r²SCAN run on Ti3MoB2 in Amm2, orthorhombic finished: atomic volume = 12.4 Å3/atom
r²SCAN run on TaWB4 in P63mc, hexagonal finished: bulk modulus B0 = 316 GPa
r2SCAN0 run on layered antiperovskite Li7O2Br3 in I4/mmm finished: ΔEf = -1.89 eV atom⁻¹
HSE06 run on Sm3Fe4ThO12 in R3, rhombohedral (remark: 4f moments left out) finished: μ0M = 0.05 T
r2SCAN+rVV10 run on Cs2MgMn2Te4 in P42/nnm, tetragonal finished: largest altermagnetic splitting between spin-up and spin-down bands = 0.45 eV, mean altermagnetic band splitting = 0.046 eV, energy by which the lowest altermagnetic ordering is favored over its best non-AM competitor = 0.9 meV per magnetic atom
PBE run on PrW2B6 in Immm, orthorhombic finished: bulk modulus B0 = 244 GPa
vdW-DF3-opt2 run on ErBrCl2 in C2, monoclinic finished: crystal density = 4.52 g/cm^3
r²SCAN run on MnFeNiPt2 in Cm, monoclinic finished: atomic volume = 13.8 Å3/atom
PBE run on alpha-Cs3Sb2Cl9 in P321, trigonal finished: net magnetic moment μ = 0.00 μB per atom
HSE06 run on tetragonal LaNbO4 finished: calculated band gap Eg = 5.76 eV [measured: LaNbO4 (C2/c): optical gap = 4.35 eV (from a fit that allows for excitons, at an unstated temperature, by diffuse reflectance, on a powder)]
r²SCAN run on Li2CuSb in F-43m finished: ΔEf = -0.48 eV atom⁻¹
r2SCAN+U run on FeSnO2F2 in I41md, tetragonal finished: calculated band gap Eg = 1.36 eV
spin-polarised G₀W₀@HSE06 run on NiCO3 in R-3c, rhombohedral finished: energy of the lowest unoccupied d state relative to the CBM (G0W0 on HSE06) = 0.00 eV
r2SCAN+U run on CrGeO4 in Cm, monoclinic finished: largest atom-resolved magnetic moment = 1.91 μB, μ0M = 0.41 T, absolute spin polarisation at the Fermi level = 100 %, energy advantage of parallel spin alignment over the best alternative arrangement = 19 meV per magnetic atom
r²SCAN run on KMn2O4 in P21/m finished: atomic volume = 13.3 Å3/atom
r²SCAN run on Mg2CoH5 in I4mm, tetragonal, ISPIN = 1 finished: atomic volume = 8.0 Å3/atom